Calculated properties

Formula & Space group & System & Method & Remark & Result & observed \\
\hline
2H-WSe2 & - & under +3% shear between [1-100] and [0001] & DFT (PBE) & - & hole effective mass (harmonic mean over directions) 0.827 m0 & WSe2 (single layer, P63/mmc): hole mass 0.54 m_e (monolayer, film, ARPES) \\
Cd6S4SeTe & P3m1 & - & PBE0+D3(BJ) & - & calculated min. direct gap 1.229 eV & - \\
beta-NiMn & - & under +1.5% shear between [001] and [110] & DFT (PBEsol) & - & electronic density of states near the Fermi level (within about 0.2 eV) 0.764 states/eV per atom; electron spin polarization in an energy window around E_F -65.89 %; maximum site-projected spin moment 3.332 μ_B; strain energy per atom 0.977 meV per atom; τ 1.774 GPa & - \\
CoCuAl5 intermetallic & Cm & +0.5% equibiaxial strain in (010) & DFT (PBEsol) & - & volume 14.1 Å³ per atom & - \\
Pb2Hg3S5 & I-4m2 & -1% biaxial strain in the (001) plane & DFT (PBEsol) & - & calculated band gap 0.53 eV & - \\
MnBiSbS4 & - & two-dimensional structure & DFT (PBEsol) & - & electron affinity χ 4.88 eV & - \\
K4Cl3Br & R-3m & +1% equibiaxial strain in (0001) & hybrid DFT (HSE06) & - & calculated band gap 5.92 eV & - \\
In2SeS & - & two-dimensional structure & optB88-vdW & - & calculated min. direct gap 1.843 eV & - \\
LiAg intermetallic & R-3m & - & LDA (VWN) & - & electronic density of states near the Fermi level (within about 0.2 eV) 0.331 states/eV per atom; avg. Fermi velocity v_F 10.07 10⁵ m/s & - \\
ZnGeN2 & P2_1/c & - & DFT (LDA) & - & calculated band gap 1.70 eV & ZnGeN2 (Pna21): band gap 3.4 eV (vapor-liquid-solid grown, photoluminescence) \\
GeSi3O8 & P312 & - & MACE-MPA-0 (machine-learned potential) & - & formation energy per atom -2.67 eV atom⁻¹ & - \\
TiNb intermetallic & Cmmm & - & DFT (PBE) & - & electronic density of states near the Fermi level (within about 0.4 eV) 1.607 states/eV per atom & - \\
Ge3N4 & I-43d & - & DFT (PBE) & - & a 6.874 Å; theoretical density 5.602 g/cm³; ⟨d_NN⟩ 1.864 Å; shortest center-to-vertex distance in the Ge coordination polyhedron 1.864 Å; distance from Ge to its farthest first-shell neighbor 1.864 Å & Ge3N4 (hexagonal): density 5.25 g/cm³ (powder, 298 K) \\
Hg4TeSe3 & P-43m & - & DFT (r2SCAN) & without LO-TO splitting & highest-frequency Γ mode without LO–TO splitting 158 cm-1 & - \\
NdCoB2 & Pmn21 & - & DFT (PBE) & - & electronic density of states near the Fermi level (within about 0.2 eV) 1.396 states/eV per atom; electron spin polarization in an energy window around E_F 68.52 %; maximum site-projected spin moment 3.182 μ_B & - \\
GeTiO4 & Cmmm & - & SevenNet-0 (machine-learned potential) & - & volume 10.3 Å³ per atom & - \\